First-principles data

Q: What does revTPSS give for cobalt antimonate (space group P-31m, trigonal) (remark: not the ground state)?
A: The largest spin moment on one atom is 2.670 μB.
Measurements on CoSb2O6 (P42/mnm) find an ordered moment of 3.3 μB (powder, for Co, neutron diffraction).

Q: What does r2SCAN+D3(BJ)+SOC give for the (11-20) face of GeNbRu (space group P-6m2, hexagonal) (slab thickness = 6.4 Å)?
A: The surface energy is 2.75 J/m².

Task: estimate the HSE result for the (001) face of Pt3Ti2 (space group Cmcm, orthorhombic) (slab thickness = 4.6 Å).
Answer: density of states within about 0.2 eV of the Fermi level 0.461 states/eV per atom

Task: estimate the HSE result for the (100) surface of TaW2Mo8 (space group C2/m) (11.2 Å film).
Answer: theoretical band gap 0.00 eV

Q: What does OFR2 give for a neutral In-on-Sc antisite defect in CHfInSc2 (space group P4/mmm, tetragonal) (30-atom host supercell, chemical potentials taken from the elemental phases) (remark: doubtful: it includes the strain energy of another functional's geometry)?
A: The formation energy is 2.45 eV.

Task: estimate the r2SCAN+rVV10 result for As2BaGe2 (space group P4_2mc, tetragonal).
Answer: theoretical widest gap near the Fermi level 0.396 eV and theoretical gap between filled and empty levels 0.396 eV

Q: What does HSE give for the (100) face of ordered Ga0.75Al0.25P0.75As0.25 (space group Pmm2, orthorhombic) (slab thickness = 9.7 Å)?
A: The ionization energy is 5.76 eV.

Task: estimate the r²SCAN result for Br substituting for Se in RbNa2TaSe4 (space group I-42m) (1 in 16) (remark: doubtful: it includes the strain energy of another functional's geometry).
Answer: substitution energy 0.51 eV